First-principles data

α-magnesium hydride [P42/mnm], under uniaxial strain of +0.5% in the [110] direction / GGA-PBEsol / lattice parameter a 4.484 Å / cell parameter along the c axis 3.003 Å / crystallographic density D_x 1.448 g cm⁻³ / mean distance to the closest neighbouring atom 1.930 Å / shortest center-to-vertex distance in the Mg coordination polyhedron 1.926 Å / maximum first-shell bond length around magnesium 1.950 Å [measured: unstrained MgH2 (α, rutile, P42/mnm): a = 4.501, c = 3.01 Å; unstrained MgH2 (β, rutile type, P42/mnm): density = 1.42 g/cm³ (calculated from unit cell)]
lithium zinc phosphide (LiZnP) [F-43m], under uniaxial strain of -1% in the [001] direction / PET-MAD-S 1.6 (machine-learned potential) / strain energy per atom 0.585 meV/atom / uniaxial stress (tension positive) -1.192 GPa
cubic indium(III) phosphide [F-43m], at 3 gigapascals / GGA-PBE / calculated smallest valence-to-conduction band gap at the same k-point 0.898 eV [measured: InP (zincblende, F-43m) at ambient pressure: band gap = 1.34 eV (300 K, direct)]
MoP [P-6m2], at 2 GPa / r²SCAN / near-Fermi-level density of states (DOS, window half-width ≈ 0.2 eV) 0.366 states/eV per atom / mean magnitude of the group velocity on the Fermi surface 6.489 10⁵ m/s / directionally averaged bare plasma frequency 5.551 eV / free-carrier plasma energy in the ab plane 5.228 eV / unscreened plasma frequency along c 6.145 eV / ρ_0λ averaged over transport directions 11.41 10⁻¹⁶ Ω m²
half-Heusler titanium cobalt antimonide [F-43m] / GGA-PBEsol / lowest zone-centre optic mode frequency (negative when imaginary) 238.3 cm^-1 / isotropic average of the lattice thermal conductivity tensor at 300 K 24.71 W/m·K / lattice thermal conductivity (κ_xx + κ_yy + κ_zz)/3 at 300 K with one isotope per element 25.29 W/m·K [measured: thermal conductivity = 25 W/(m K) (300 K)]
NiAs-type CuSn, +1.2% equibiaxial strain in (0001) / r²SCAN / near-Fermi-level density of states (DOS, window half-width ≈ 0.2 eV) 0.300 states/eV per atom / mean magnitude of the group velocity on the Fermi surface 11.74 10⁵ m/s / directionally averaged bare plasma frequency 8.249 eV / free-carrier plasma energy in the ab plane 8.561 eV / unscreened plasma frequency along c 7.587 eV / ρ_0λ averaged over transport directions 9.184 10⁻¹⁶ Ω m²
rock-salt yttrium monosulfide / GGA-PBEsol / electron-phonon coupling strength λ 0.610 / electron MFP at 300 K 5.145 nm
ZnCdC2O6 [R-3] / PET-OMAD-S (machine-learned potential) / bulk modulus B_0 114 GPa
intermetallic AuLi [P63/mmc] / SevenNet-l3i5 (machine-learned potential) / volume 19.5 A^3/atom
D022 niobium trialuminide [I4/mmm], at 5 gigapascals / r²SCAN / near-Fermi-level density of states (DOS, window half-width ≈ 0.2 eV) 0.110 states/eV per atom
Al2GaPSb2 [Cm] / HSE06@PBE / calculated smallest valence-to-conduction band gap at the same k-point 1.466 eV
Hf2CN [P4/mmm] / r²SCAN / ρ(300 K) 12.6 μΩ·cm
half-Heusler ScNiSb [F-43m], +2.4% uniaxial strain along [001], other dimensions held / HSE / calculated electronic band gap 0.34 eV [measured: unstrained ScNiSb (F-43m): band gap = 0.38 eV (Arrhenius fit of resistivity)]
lutetium pyrosilicate (Lu2Si2O7) [C2/m] / PET-OMAD-S (machine-learned potential) (remark: without LO-TO splitting) / highest Γ-point phonon frequency 1082 cm^-1
Ca4SeTe3 [Pm-3m] / PET-OMAD-S (machine-learned potential) / transverse sound velocity v_t of the polycrystalline aggregate 2.461 km/s / Debye temperature derived from elastic moduli 261.5 K
tantalum niobium boride TaNbB2 [P-6m2] / PET-MAD-S 1.6 (machine-learned potential) / lowest zone-centre optic mode frequency (negative when imaginary) 184.2 cm^-1
intermetallic TaW2Nb [F-43m] / GGA-PBEsol / volume 16.5 A^3/atom
indium aluminum nitride In2AlN3 [I-4m2], under uniaxial strain of +2.4% in the [001] direction / GGA-PBEsol / lowest zone-centre optic mode frequency (negative when imaginary) 99.73 cm^-1 / isotropic average of the lattice thermal conductivity tensor at 300 K 70.05 W/m·K / in-plane (⊥ c) lattice thermal conductivity at 300 K 81.43 W/m·K / lattice thermal conductivity (κ_xx + κ_yy + κ_zz)/3 at 300 K with one isotope per element 70.61 W/m·K
rock-salt ZrN [Fm-3m], -3% biaxial strain in the (001) plane, other dimensions held / r²SCAN / lowest zone-centre optic mode frequency (negative when imaginary) 489.3 cm^-1 / phonon-limited in-plane resistivity ρ_ab at 300 K 10.34 μΩ·cm / c-axis electron-phonon resistivity at 300 K 14.74 μΩ·cm / electron-phonon coupling strength λ 0.779 / electron MFP at 300 K 5.863 nm [measured: unstrained ZrN (Fm-3m): resistivity = 20 μΩ cm (ceramic), electron–phonon coupling constant = 0.67; unstrained ZrN (cubic (A1), Fm-3m): resistivity = 13.6 μΩ cm]
L12 Ni3Sn [Pm-3m] / DFT-LDA / calculated electronic band gap 0.00 eV [measured: Ni3Sn (P63/mmc): band gap = 0 eV (metallic, no gap)]
AlBP2 [P-4m2], +2% uniaxial strain along [100], other dimensions held / PBE+D3 / strain energy per atom 4.132 meV/atom / uniaxial stress (tension positive) 4.173 GPa
alpha-quartz silicon dioxide, -1% equibiaxial strain in (0001) / BKS (force field) / volume 12.5 A^3/atom [measured: unstrained SiO2 (P3221): volume = 12.55 Å³/atom (diffraction)]
gallium aluminum nitride GaAl3N4 [P3m1] / GGA-PBE / calculated electronic band gap 3.16 eV [measured: Al0.75Ga0.25N (alloy, wurtzite, P63mc): band gap = 5.25 eV (film, 300 K, deep-UV photoluminescence)]
rock-salt strontium sulphide, +3.6% equibiaxial strain in (001) / DFT-LDA (remark: doubtful) / conduction-band effective mass 0.42 m₀
Ba2PI [R-3m] / GGA-PBEsol (remark: without LO-TO splitting) / highest Γ-point phonon frequency 206 cm^-1
VP [P63/mmc], on the lattice of TiP / DFT-LDA / near-Fermi-level density of states (DOS, window half-width ≈ 0.2 eV) 1.114 states/eV per atom
intermetallic TiAgAl2 [P3m1] / r²SCAN / resistivity–mean free path product in the basal plane 10.43 10⁻¹⁶ Ω m² / ρ × λ parallel to the c axis 14.71 10⁻¹⁶ Ω m²
B2NP [P-4m2] / r²SCAN / conduction-band effective mass 0.31 m₀
rock-salt magnesium selenide [Fm-3m] / GGA-PBEsol / isotropic shear modulus μ (Hill approximation) 44.55 GPa / aggregate Young's modulus Y (VRH) 109.0 GPa / second-order elastic constant C11 127.8 GPa / second-order elastic constant C12 34.34 GPa / second-order elastic constant C44 43.14 GPa / largest normal-mode wavenumber at the simulation cell's Brillouin-zone center 223.0 cm^-1
rock-salt CaO [Fm-3m], +3% uniaxial strain along [001] / GW (G₀W₀@PBE) / calculated smallest valence-to-conduction band gap at the same k-point 6.328 eV [measured: unstrained CaO (NaCl structure, Fm-3m): smallest direct gap = 6.88 eV (2 K, at X)]
rock-salt calcium selenide, at 2 gigapascals / MS2 / m_h* (harmonic average over directions) 0.431 m₀
zinc-blende GaP [F-43m] / HSE / calculated electronic band gap 2.25 eV [measured: band gap = 2.26 eV (cubic, 300 K)]